crystal; space group; system; method; result; measured
In3GaTe2Se2; P3m1; -; PBE+D3(BJ); "C33 33.84 GPa; C44 10.19 GPa; ν_VRH 0.260"; -
Na2S; P63/mmc; -; PBE+D4; "C33 33.46 GPa; C44 19.60 GPa"; -
ordered Ta0.5Nb0.5N; No. 187; -; DFT-PBE; "C33 797.7 GPa; C44 231.9 GPa; ν_VRH 0.216; longitudinal acoustic velocity (polycrystalline average) 7.501 km s⁻¹; transverse sound velocity vt of the polycrystalline aggregate 4.516 km s⁻¹; θD from the mean sound velocity 669.0 K"; -
NaPSeTe; No. 160; -; DFT-PBEsol; "C33 62.62 GPa; C44 19.62 GPa; ν_VRH 0.258; longitudinal acoustic velocity (polycrystalline average) 4.043 km s⁻¹; transverse sound velocity vt of the polycrystalline aggregate 2.308 km s⁻¹; θD from the mean sound velocity 266.0 K"; -
Zr2CIn MAX phase; -; -; DFT (r2SCAN); "C33 232.9 GPa; C44 80.58 GPa; ν_VRH 0.213; longitudinal acoustic velocity (polycrystalline average) 5.941 km s⁻¹; transverse sound velocity vt of the polycrystalline aggregate 3.588 km s⁻¹; θD from the mean sound velocity 447.3 K"; -
KClF2; No. 166; -; DFT-PBEsol; "C33 53.25 GPa; C44 11.34 GPa; ν_VRH 0.362; longitudinal acoustic velocity (polycrystalline average) 3.466 km s⁻¹; transverse sound velocity vt of the polycrystalline aggregate 1.611 km s⁻¹; θD from the mean sound velocity 208.6 K"; -
hexagonal close-packed Zr; -; -; DFT-PBEsol; "C33 172.7 GPa; C44 22.69 GPa; orientationally averaged unscreened plasma frequency 4.134 eV; ab-plane unscreened plasma frequency 3.957 eV; Drude plasma energy ħω_p along the c axis 4.467 eV; direction-averaged ρλ 12.67 10⁻¹⁶ Ω m²"; C33 164.8 GPa (single crystal, ultrasonic), C44 33 GPa (experimental value quoted from Smithells Metals Reference Book)
NaYF4; No. 166; -; DFT-PBE; "C33 61.95 GPa; C44 26.43 GPa; ν_VRH 0.249; longitudinal acoustic velocity (polycrystalline average) 5.005 km s⁻¹; transverse sound velocity vt of the polycrystalline aggregate 2.893 km s⁻¹; θD from the mean sound velocity 391.8 K"; -
CdCu3S2Se2; No. 156; under an applied pressure of 8 GPa; DFT-PBE; "C33 160.6 GPa; C44 6.82 GPa"; -
InAlO3; No. 160; -; DFT (LDA); "C33 348.3 GPa; C44 109.8 GPa; ν_VRH 0.304; longitudinal acoustic velocity (polycrystalline average) 7.471 km s⁻¹; transverse sound velocity vt of the polycrystalline aggregate 3.966 km s⁻¹; θD from the mean sound velocity 599.3 K"; -
4H-Cu; No. 194; -; DFT-PBE; "C33 244.1 GPa; C44 39.72 GPa"; -
Li2TaSbO6; R3; -; DFT-PBEsol; "C33 268.0 GPa; C44 117.9 GPa; ν_VRH 0.204; longitudinal acoustic velocity (polycrystalline average) 6.433 km s⁻¹; transverse sound velocity vt of the polycrystalline aggregate 3.923 km s⁻¹; θD from the mean sound velocity 587.5 K"; -
AlB2-type HfB2; -; -; DFT-PBE; "C33 448.3 GPa; C44 260.2 GPa; ν_VRH 0.132; longitudinal acoustic velocity (polycrystalline average) 7.180 km s⁻¹; transverse sound velocity vt of the polycrystalline aggregate 4.673 km s⁻¹; θD from the mean sound velocity 709.1 K"; Poisson's ratio 0.12 (298 K), Debye temperature 550 K
TaSnSe4; No. 164; -; PBE+D3(BJ); "C33 47.43 GPa; C44 14.16 GPa; ν_VRH 0.239"; -
ordered In0.5Al0.5P0.5Sb0.5; No. 156; -; DFT (r2SCAN); "C33 131.6 GPa; C44 25.48 GPa; ν_VRH 0.276; theoretical Vickers hardness (Hv, empirical model) 4.855 GPa; longitudinal acoustic velocity (polycrystalline average) 4.832 km s⁻¹; transverse sound velocity vt of the polycrystalline aggregate 2.689 km s⁻¹"; -
Li2ZnOSe; P4/mmm; -; DFT-PBE; "C33 146.9 GPa; C44 53.97 GPa"; -